Calculated properties

At the PBE level, Fe2Pt3PdNi2 (Pmm2) (-2.4% uniaxial strain along [001]) shows a net moment of 1.16 μB per atom.
According to LDA, ZrNb₃Si₄ (#6) (at p = 2 GPa) has a density of states within about 0.2 eV of the Fermi level of 0.530 states/eV per atom.
At the LDA level, SnWO₅ (#6) shows a volume of 12.9 Å³ per atom.
In experiments on SrTiO3 (Pm-3m) at ambient pressure, the volume is 11.85 Å³/atom (diffraction). According to rigid-ion Morse (force field), SrTiO₃ (#99) (at p = 15 GPa) has a volume of 11.2 Å³ per atom.
When S (Fddd) is measured, the static permittivity is 4 (298 K). According to PBEsol, S (P3121) has a static permittivity of 5.9.
According to WC, LiNiO2 (C2/m) (remark: doubtful) has a density of states within about 0.2 eV of the Fermi level of 0.211 states/eV per atom and a spin polarisation near the Fermi level of 98.94 %.
At the optB86b-vdW level, TaSbO₅ (#107) (at p = 5 GPa) (remark: doubtful) shows a hole mass (harmonic mean over directions) of 1.476 m_e.
According to PBE+U, CaGd₄Pd₂Zn (#140) has a largest spin moment on one atom of 7.080 μB.
At the LDA level, PdWTe₄ (#164) shows a density of states within about 0.2 eV of the Fermi level of 0.559 states/eV per atom.
At the PBEsol level, ZrSi₂O₆ (#21) shows an energy of formation of -2.99 eV per atom.
According to HSE06@PBE, NaLi₂F₃ (#10) (-1% isotropic strain within the (010) plane) has a computed smallest direct gap of 9.934 eV.
According to PET-OMAD-S (machine-learned potential), W₃GeSi₅ (#8) has a shear modulus (Hill average) of 163.3 GPa, a Young's modulus (Hill average) of 389.2 GPa, a Poisson's ratio (Hill average) of 0.192, a longitudinal speed of sound in a polycrystal of 6.432 km/s, a transverse speed of sound in a polycrystal of 3.972 km/s and an elastic Debye temperature of 546.1 K.
In the lab, CdS (P63mc) shows a band gap of 2.4 eV (greenockite). According to PW91, wurtzite CdS has a computed smallest direct gap of 1.081 eV.
At the SevenNet-l3i5 (machine-learned potential) level, TaNb₂CO₂ (#8) shows an energy of formation of -1.10 eV per atom.
At the PBEsol level, a two-dimensional (2D) nanosheet of SrSbSe₂F shows a computed band gap of 0.00 eV.
According to LDA (VWN), TaMoP₂Cl₂ (#187) (at p = 2 GPa) has a density of states within about 0.2 eV of the Fermi level of 0.640 states/eV per atom.